Calculated properties

With HSE06, we obtain for cubic Ti₄NiPt₃Ge₄ (P4̄3m) a theoretical band-gap energy of 1.1 eV.
With GW (G0W0@PBE), we obtain for a sheet of ZrSn2S6 (P-31m) (1 layer) a theoretical band-gap energy of 2.4 eV.
With LDA, we obtain for orthorhombic Ti₃Ni (Cmcm) a theoretical band-gap energy of 0.0 eV.
With HSE06, we obtain for the orthorhombic GdSeO₃Cl (010) surface (Pnma) (3.5 Å film) a theoretical band-gap energy of 6.0 eV.
With HSE06, we obtain for tetragonal MnCoSe₂ (P4̄m2) (remark: doubtful) a theoretical band-gap energy of 0.4 eV.
With HISS+SOC, we obtain for orthorhombic La₄CoBiSb (Amm2) a theoretical band-gap energy of 0.0 eV.
Calculations on the trigonal Mg₆PtAg₂ (101̄0) surface (P3̄m1) (8.1 Å film) with PBEsol yield a theoretical band-gap energy of 0.0 eV.
With HSE06, we obtain for the tetragonal BaPt₂Ga₂ (100) surface (P4/nmm) (8.9 Å film) a theoretical band-gap energy of 0.0 eV.
Calculations on monoclinic In₂Al₃GaN₆ (Pm) with HSE06 yield a theoretical band-gap energy of 2.4 eV.
With optB88-vdW, we obtain for the tetragonal LaPtInGa₂ (100) surface (P4/nmm) (4.4 Å film) a theoretical band-gap energy of 0.0 eV.
Calculations on orthorhombic Cd₄SSeTe₂ (Amm2) with HSE06 yield a theoretical band-gap energy of 1.4 eV.
Calculations on orthorhombic NdPt (Cmcm) with HSE06 yield a theoretical band-gap energy of 0.0 eV.
Calculations on trigonal Nb₄Se₇S (P3m1) with HSE06+D3(BJ) yield a theoretical band-gap energy of 0.0 eV.
With OFR2, we obtain for the (010) surface of Sr2ZnGeN (P21/m) (9.4 Å film) a theoretical band-gap energy of 0.0 eV.
Calculations on KSmPdO3 (C2/m) with PBEsol+U+D3(BJ)-ATM yield a theoretical band-gap energy of 0.5 eV.
With MN12-SX, we obtain for Rb2SrCr2O8 (R-3m) a theoretical band-gap energy of 4.6 eV.
With PBE0, we obtain for ZrTi3Ni4Ge4 (P-43m) a theoretical band-gap energy of 1.5 eV.
Calculations on rhombohedral CrCl₃ with HSE06 yield a theoretical band-gap energy of 3.8 eV. Experiment gives it an optical gap of 1.76 eV (single crystal, low-temperature absorbance).
With PBEsol, we obtain for a film with its surfaces parallel to the (112̄0) planes of LaAuCu₂ (about 9 Å thick (on the ordered crystal's own axes), with Ag for the outermost Au) a theoretical band-gap energy of 0.0 eV.
With HSE06, we obtain for rhombohedral InSbSe₂ (R3̄m) a theoretical band-gap energy of 0.0 eV.
Calculations on the orthorhombic AgAsS (001) surface (Pnma) (11.8 Å film) with HISS yield a theoretical band-gap energy of 0.0 eV.
With DD-PBE0, we obtain for HfZr3Cl8 (Cm) a theoretical band-gap energy of 1.3 eV.
With PBEsol, we obtain for the rhombohedral SrNiGe₂ (112̄0) surface (R3̄m) (6.0 Å film) a theoretical band-gap energy of 0.0 eV.
With v2-sregTM, we obtain for a film with its surfaces parallel to the (110) planes of Sr₂MgZn (about 8 Å thick, with Tl for the outermost Mg) a theoretical band-gap energy of 0.0 eV.